Calculated properties

DFT-r2SCAN gives rhombohedral Au2Zn3 (R-3m) (keeping the Pd2Zn3 lattice) a mean distance to the nearest neighbour of 2.579 Å and a mean distance from the Au site to its 14 nearest neighbours of 2.810 Å.

DFT-PBEsol predicts that rhombohedral In4Al3As2Sb5 (R3m) has a volume of 30.3 Å³ per atom.

mBEEF predicts that rhombohedral PdAlO2 (R-3m) has a density of states within about 0.2 eV of the Fermi level of 0.102 states/eV per atom.

DFT-HSE06 gives tetragonal Li2GeMoN4 (I-4) (-1% biaxial strain parallel to (001)) a theoretical smallest direct gap of 2.924 eV, an energy relative to the unstrained cell of 0.824 meV/atom and a mean in-plane stress, positive in tension of -1.127 GPa.

DFT (LDA) predicts that trigonal GaAl3N2P2 (P3m1) (remark: doubtful: it includes the strain energy of another functional's geometry) has a formation energy of -0.62 eV per atom.

DFT (LDA) gives orthorhombic Pb3SeTe2 (Immm) a theoretical band gap of 0.45 eV.

PET-OMAD-S (machine-learned potential) predicts that orthorhombic In2GaAlP4 (Amm2) has a formation energy of -0.33 eV per atom.

Stillinger-Weber (force field) gives monoclinic Zn6S5Te (Cm) (uniaxial strain ∥ [010]: +2%) a lowest optical phonon at the zone centre (negative if imaginary) of 71.46 cm⁻¹.

DFT-PBEsol predicts that tetragonal Rb2TeCl4I2 (I4/m) has an elastic Debye temperature of 109.2 K.

EAM (force field) gives orthorhombic Fe2Pd4CuPt (Cmmm) (remark: without LO-TO splitting) a highest zone-center phonon of 243 cm⁻¹.

DFT-PBEsol gives monoclinic Ca2Os2Ge2C (C2/m) (+2.4% shear, axes [010] and [001]) a density of states within about 0.2 eV of the Fermi level of 0.346 states/eV per atom, an energy relative to the unstrained cell of 1.794 meV/atom and a shear stress of 1.348 GPa.

PET-OMAD-S (machine-learned potential) gives chalcopyrite cadmium germanium arsenide (+3.6% shear, axes [001] and [110]) a lowest optical phonon at the zone centre (negative if imaginary) of 40.94 cm⁻¹.

DFT-r2SCAN predicts that orthorhombic SrAg2GaIn (Imm2) has a phonon-limited resistivity at 300 K of 19.5 μΩ cm.

rMS-RPBEl gives trigonal ordered Sn0.125Si0.375Ge0.5 (P3m1) a theoretical band gap of 0.00 eV.

r²SCAN+D3(BJ)-ATM predicts that rhombohedral CsReCl6 (R-3) has a magnetic moment of 0.25 μB per atom.

PET-OMAD-S (machine-learned potential) predicts that rhombohedral Ti2GeN (R-3m) has a volume of 12.7 Å³ per atom.

MACE-MPA-0 (machine-learned potential) predicts that Sr2PbSnO6 (P21/c) has a volume of 14.5 Å³ per atom.

Experimentally, SiSe2 (bulk chain structure of edge-sharing tetrahedra, Ibam) has a highest zone-centre phonon of 515 cm⁻¹ (Raman). PET-MAD-S 1.6 (machine-learned potential) gives orthorhombic silicon diselenide (SiSe2) (Ibam) (remark: without LO-TO splitting) a highest zone-center phonon of 486 cm⁻¹.

DFT (LDA) gives tetragonal Ti3In (I4/mmm) (uniaxial strain ∥ [001]: +2%) (remark: without LO-TO splitting) a highest zone-center phonon of 272 cm⁻¹.

PET-OMat-S (machine-learned potential) predicts that TaNb3Sn2 (Amm2) has a formation energy of -0.11 eV per atom.

DFT-r2SCAN gives TiV2Mo (Fm-3m) a density of states within about 0.2 eV of the Fermi level of 1.716 states/eV per atom, a mean Fermi velocity of 3.630 10⁵ m/s, a Drude plasma energy (mean over directions) of 7.220 eV and a resistivity times mean free path, ρλ (mean over directions) of 4.000 10⁻¹⁶ Ω m².

DFT-PBEsol predicts that monoclinic BaCaLaNbO6 (Cm) has an electron effective mass of 1.62 electron masses.

DFT-r2SCAN predicts that rhombohedral Y2NO (R-3m) has a formation energy of -2.61 eV per atom.

DFT-HSE06 gives cubic CuSnBi (F-43m) a volume of 24.5 Å³ per atom.